Simulation summary

A15 triniobium aluminide | PET-MAD (a learned potential that was trained on r²SCAN), at its own relaxed structure and not DFT's | mean atomic volume: 17.5 Å3/atom
orthorhombic disilver sulfate | rev-vdW-DF2 | mean atomic volume: 13.9 Å3/atom [experiment: volume = 13.40 Å³/atom (diffraction)]
body-centered cubic elemental potassium | vdW-DF3-opt2 | mean atomic volume: 69.1 Å3/atom [experiment: volume = 72.23 Å³/atom (78 K, diffraction)]
1T-germanium(II) iodide | revPBE (remark: it relaxed far from the starting structure) | mean atomic volume: 52.9 Å3/atom [experiment: GeI2 (P-6m2): volume = 32.94 Å³/atom (diffraction)]
Fe3Al2Si4 [Cmcm] | PBEsol | mean atomic volume: 12.2 Å3/atom [experiment: volume = 12.81 Å³/atom (293 K, diffraction)]
1T-stannic selenide [No. 164] | LAK | mean atomic volume: 28.4 Å3/atom [experiment: volume = 25.73 Å³/atom (diffraction)]
L12 scandium trialuminide [No. 221] | MACE-MPA-0 (a learned potential that was trained on PBE), at its own relaxed structure and not DFT's | mean atomic volume: 17.3 Å3/atom
rhombohedral thallium bismuth ditelluride [No. 166] | r²SCAN-L | mean atomic volume: 36.0 Å3/atom
cubic Fe2MnGa [No. 225] | r²SCAN+D3 | mean atomic volume: 12.5 Å3/atom
alunite (KAl3(SO4)2(OH)6) | LDA | mean atomic volume: 8.8 Å3/atom [experiment: volume = 9.42 Å³/atom (diffraction)]
Cu2MnAl Heusler alloy | PBE0 | mean atomic volume: 13.6 Å3/atom [experiment: volume = 13.17 Å³/atom (diffraction)]
9R-barium ruthenium trioxide [No. 166] | rev-vdW-DF2 | mean atomic volume: 13.7 Å3/atom [experiment: volume = 13.78 Å³/atom (diffraction)]
aluminium antimonide | HSE06 | mean atomic volume: 29.4 Å3/atom [experiment: volume = 28.86 Å³/atom (diffraction)]
hexagonal cuprous hydride [No. 186] | r²SCAN+D4 | mean atomic volume: 7.8 Å3/atom [experiment: volume = 8.36 Å³/atom (diffraction)]
hexagonal lanthanum sesquioxide [No. 164] | RPBE | mean atomic volume: 17.1 Å3/atom [experiment: La2O3 (Ia-3): volume = 18.62 Å³/atom (diffraction)]
rock-salt CaO [Fm-3m] | optB86b-vdW | mean atomic volume: 13.7 Å3/atom [experiment: volume = 13.95 Å³/atom (298 K, diffraction)]